First-principles data

Q: What does r2SCAN give for B2 WMo?
A: The atomic volume is 16 Å3/atom.

Task: estimate the SevenNet-l3i5 (machine-learned potential) result for trigonal MgZn2Te3 (P3m1).
Answer: atomic volume 31 Å3/atom

Q: What does CHGNet 0.3.0 (machine-learned potential) give for HgZnSSe (R3m) (-1% uniaxial strain along [0001])?
A: The atomic volume is 25 Å3/atom.

Q: What does PBEsol give for Na4Cr4PAs3 (Pmm2)?
A: The atomic volume is 18 Å3/atom.

Task: estimate the MACE-MPA-0 (machine-learned potential) result for orthorhombic Mg6SeTe5 (Cmmm).
Answer: atomic volume 26 Å3/atom

Task: estimate the PET-MAD-S 1.6 (machine-learned potential) result for monoclinic Nb4AsP3 (Cc) (Cc order with 38% unlike pairs).
Answer: atomic volume 16 Å3/atom

Q: What does PBEsol give for perovskite SrTaNO2 (I4/mcm) (-2.4% biaxial strain in the (001) plane)?
A: The atomic volume is 12 Å3/atom.

Task: estimate the PBEsol result for monoclinic Ge5SiN8 (Pm) (+0.5% uniaxial strain along [010]).
Answer: atomic volume 12 Å3/atom

Q: What does CHGNet 0.3.0 (machine-learned potential) give for orthorhombic Ba2ScNbO6 (Pmm2) (+1.2% biaxial strain in the (010) plane)?
A: The atomic volume is 15 Å3/atom.

Task: estimate the PBE result for tetragonal Ba2TiSnO6 (P4/mmm) (-1% biaxial strain in the (001) plane).
Answer: atomic volume 14 Å3/atom

Q: What does GFN1-xTB (tight binding) give for tetragonal Ge3C (P-4m2)?
A: The atomic volume is 18 Å3/atom.

Q: What does Stillinger-Weber (force field) give for tetragonal Zn2SeS (P-4m2) (+2% biaxial strain in the (001) plane)?
A: The atomic volume is 22 Å3/atom.

Q: What does PBEsol give for orthorhombic TiNbAl6 (Cmmm) (-1.5% uniaxial strain along [100])?
A: The atomic volume is 15 Å3/atom.

Task: estimate the PBE result for orthorhombic Mg2SSe (Pmn21).
Answer: atomic volume 25 Å3/atom

Task: estimate the SCAN result for tetragonal CaSrO2 (P4/mmm).
Answer: atomic volume 17 Å3/atom

Task: estimate the PET-OMat-S (machine-learned potential) result for tetragonal Nb2W2Mo (I4/mmm) (+1.5% biaxial strain in the (001) plane).
Answer: atomic volume 17 Å3/atom

Q: What does PBE give for orthorhombic HfV3Si8 (Amm2) (-0.75% uniaxial strain along [001])?
A: The atomic volume is 14 Å3/atom.

Task: estimate the rev-vdW-DF2 result for trigonal PtSSe (P3m1) (P3m1 order with 60% unlike pairs) (remark: doubtful: it relaxed to a cell whose proportions differ from the given one's by over 8%).
Answer: atomic volume 20 Å3/atom

Task: estimate the MACE-MPA-0 (machine-learned potential) result for tetragonal TiNb3Co8 (P-4m2).
Answer: atomic volume 13 Å3/atom

Task: estimate the PBEsol result for GaAlN2 (P3m1) (+0.5% biaxial strain in the (0001) plane).
Answer: atomic volume 11 Å3/atom

Q: What does rSCAN give for orthorhombic Al4PAs2Sb (Pmm2) (+0.8% uniaxial strain along [100])?
A: The atomic volume is 24 Å3/atom.

Measurements on Fe3Pt (Pm-3m) find a volume of 14.49 Å³/atom (diffraction).
Q: What does rSCAN give for L12 Fe3Pt?
A: The atomic volume is 13 Å3/atom.

Task: estimate the PET-OMat-S (machine-learned potential) result for TaNbN2 (Pmm2) (at 15 GPa).
Answer: atomic volume 11 Å3/atom

Q: What does PBEsol give for tetragonal HfCoNiSi2 (I-4m2) (+3.6% biaxial strain in the (110) plane)?
A: The atomic volume is 14 Å3/atom.